Simulation summary

We ran r2SCAN meta-GGA on RbLiMoO4 in Cm and found that its mean atomic volume is 18.6 Å³ per atom. We ran r2SCAN meta-GGA on CsFe(OH)F3 in Pnma and found that its mean atomic volume is 14.2 Å³ per atom. We ran DFT (PBE) on Cs5GdO4 in R3 and found that its mean atomic volume is 33.1 Å³ per atom. We ran r2SCAN meta-GGA on CsScMo2O8 in P-3m1 (NM calculation) and found that its mean atomic volume is 19.9 Å³ per atom. When Mg2HgF6 in Pbcn is calculated with r2SCAN meta-GGA, the mean atomic volume is 12.2 Å³ per atom. When Zr5As3 in P6_3/mcm is calculated with r2SCAN meta-GGA, the mean atomic volume is 19.5 Å³ per atom. We ran r2SCAN+rVV10 on Tl2TiBr6 in P2_1/c and found that its mean atomic volume is 29.9 Å³ per atom. When CsCuO in I4/mmm is calculated with r2SCAN meta-GGA, the mean atomic volume is 24.5 Å³ per atom. When CsCuO (Ama2) is measured, the volume is 25.60 Å³/atom (diffraction). We ran r2SCAN meta-GGA on Fe2Co2RhIr3 in P-6m2 and found that its mean atomic volume is 13.0 Å³ per atom. We ran r2SCAN+U on clinopyroxene MgFeSi2O6 in C2/c and found that its mean atomic volume is 10.5 Å³ per atom. We ran r2SCAN meta-GGA on K3Cu3AlF12 in R-3m and found that its mean atomic volume is 12.9 Å³ per atom. When Sb2O3 in P6_3 is calculated with DFT (PBE), the mean atomic volume is 28.1 Å³ per atom. In experiments on Sb2O3 (Fd-3m), the volume is 17.10 Å³/atom (diffraction). We ran r2SCAN meta-GGA on PaNbN2 in Pnma and found that its mean atomic volume is 13.0 Å³ per atom. We ran r2SCAN meta-GGA on tetragonal AgInS2 and found that its mean atomic volume is 24.6 Å³ per atom. Experimentally, it has a volume of 24.16 Å³/atom (diffraction). We ran r2SCAN+rVV10 on pyrite CoS2 and found that its mean atomic volume is 13.9 Å³ per atom. When CoS2 (Pa-3) is measured, the volume is 14.16 Å³/atom (295 K, diffraction). When K2PtSe2 in Immm is calculated with r2SCAN+rVV10, the mean atomic volume is 26.4 Å³ per atom. We ran PBE0 on CrAsO4 in I4_1md and found that its mean atomic volume is 9.5 Å³ per atom. When K2LaBiSe4 in C2 is calculated with r2SCAN+rVV10, the mean atomic volume is 31.0 Å³ per atom. When CsMn2Cd2As3 in P6_3/mmc is calculated with r2SCAN+rVV10, the mean atomic volume is 25.7 Å³ per atom. We ran DFT-LDA on RbPt4Tl in Cm and found that its mean atomic volume is 20.9 Å³ per atom. We ran r2SCAN+rVV10 on MnRhTe in F-43m and found that its mean atomic volume is 19.0 Å³ per atom. We ran r2SCAN+D4 on (PHI3)(PO2I2) in P1 and found that its mean atomic volume is 35.6 Å³ per atom. When AuSeCl in P2_1/m is calculated with HSE06+D3, the mean atomic volume is 22.7 Å³ per atom. We ran r2SCAN meta-GGA on Zr2VH6 in P4/nmm and found that its mean atomic volume is 8.1 Å³ per atom.